The (11-20) surface of In4AlP2As3 (space group R3m) (4.2 Å film) was studied in GGA-PBE, where its average nearest-neighbor distance ⟨d_NN⟩ equals 2.506 angstrom, its slab thickness between the outermost nuclei equals 2.890 angstrom and its shortest nearest-neighbor distance equals 2.311 angstrom.
Neutral V_S (next to 3 Nb) in hexagonal NbWS4 (space group P-6m2, #187) (24-atom cell, chemical potentials of the pure elements) was studied in LDA (remark: doubtful: it includes the strain energy of another functional's geometry), where its ΔE_f equals 2.96 eV.
trigonal ordered Sc0.5In0.5N (space group P3m1, #156) was studied in TPSS, where its theoretical band gap equals 1.42 eV.
A (110) slab of antifluorite Li2S (slab thickness = 4.0 Å) was studied in rSCAN, where its surface energy σ equals 0.53 J m-2.
Within PBE+D3(BJ), neutral S_Mo (site 2 of 3) in orthorhombic TaMo3S8 (space group Pmm2, #25) (24-atom simulation cell) is found to have a density of states within about 0.4 eV of the Fermi energy of 0.368 states/eV per atom.
A (010) slab of orthorhombic ZrWGe2Si2 (space group Amm2, #38) (slab thickness = 7.1 Å) was studied in GGA-PBE, where its density of states within about 0.2 eV of the Fermi energy equals 0.691 states/eV per atom.
When ZrGeO4 (I41/a) is measured, the bulk modulus is 238 GPa. monoclinic ZrGeO4 (space group P21/c, #14) was studied in MACE-MPA-0 (machine-learned potential), where its bulk elastic modulus equals 208 GPa.
InGa3AlBP6 (space group P1) was studied in r²SCAN, where its CBM effective mass equals 0.37 m_0.
RuTeSe (space group Pmn21) was studied in GGA-PBEsol, where its V/N equals 20.2 Å^3/atom.
Te substituting for I in a sheet of MgI2 (1 in 24) was studied in GGA-PBE, where its workfunction equals 5.87 eV.
Within r²SCAN+D3(BJ), the (100) surface of Zn5S4Te (space group I-4m2) (7.8 Å film) (remark: doubtful: the cells may differ in a second way, such as a distortion that only some of them made, so their differences needn't come from the stated change) is found to have an E_vac − E_CBM of 3.33 eV.
Within r²SCAN, CdHgSTe (space group P3m1) is found to have a V/N of 30.3 Å^3/atom.
Within rSCAN, a slab cut parallel to the (100) plane of WP (approx. thickness 8 Å, Bi instead of the outermost P) is found to have a workfunction of 4.54 eV.
rhombohedral LaYAl2O6 (space group R32, #155) was studied in GGA-PBEsol, where its CBM effective mass equals 1.24 m_0.
rhombohedral ordered Ta0.5Nb0.5C (space group R-3m, #166) was studied in r²SCAN, where its ΔE_f equals -0.72 eV atom⁻¹.
Cl_S (site 1 of 4) in monoclinic ordered W0.75Mo0.25SSe (space group Pm, #6) (substitution level 1/8) was studied in r²SCAN+D3(BJ), where its lattice constant a equals 5.599 angstrom, its cell parameter along the b axis equals 3.232 angstrom, its c lattice constant equals 12.73 angstrom, its ⟨d_NN⟩ (dopant site, 3-fold coordination) equals 2.520 angstrom and its ΔV_atom/V_atom equals -0.104 %.
A two-dimensional structure of ordered MoSe1.5Te0.5 was studied in GGA-PBEsol, where its directionally averaged hole effective mass (harmonic mean) equals 0.705 m_0.
A slab cut parallel to the (0001) plane of GaAlO3 (approx. thickness 9 Å, Bi instead of the outermost Ga) was studied in HSE06@PBE, where its theoretical band gap equals 4.73 eV.
Within PBE+D3(BJ), P_Se in trigonal HfSe2 (space group P-3m1, #164) (-3% equibiaxial strain parallel to (0001), P doping level 25%) is found to have a lattice constant a of 3.604 angstrom, a c lattice constant of 5.919 angstrom, a ⟨d_NN⟩ (dopant site, 3-fold coordination) of 2.586 angstrom and a ΔV_atom/V_atom of -3.532 %.
When ZnAl2S4 (Fd-3m) is measured, the volume is 17.88 Å³/atom (diffraction). rhombohedral ZnAl2S4 (space group R3m, #160) was studied in MACE-MPA-0+D3(BJ) (machine-learned potential), where its V/N equals 19.1 Å^3/atom.
Within PW91, In substituting for Ga (site 1 of 4) in Ga6AsSb5 (space group Pmm2) (1 in 12) (remark: doubtful: it includes the strain energy of another functional's geometry) is found to have a ΔE_sub of 0.17 eV.
Within PET-OMat-S (machine-learned potential), orthorhombic ordered Sn0.2Si0.3Ge0.5 (space group Imm2, #44) is found to have a Voigt–Reuss–Hill shear modulus of 40.11 GPa, a Hill-averaged Young's modulus of 97.73 GPa, a Poisson's ratio (Hill) of 0.218 and a hardness (Vickers, empirical estimate) of 6.056 GPa.
A (11-20) slab of rhombohedral NbSiC2 (space group R3m, #160) (slab thickness = 8.0 Å) was studied in GGA-PBEsol, where its DOS at the Fermi level equals 0.260 states/eV per atom.
A (110) slab of FeSi-type PtGa (slab thickness = 6.9 Å) was studied in GGA-PBEsol, where its workfunction equals 4.52 eV.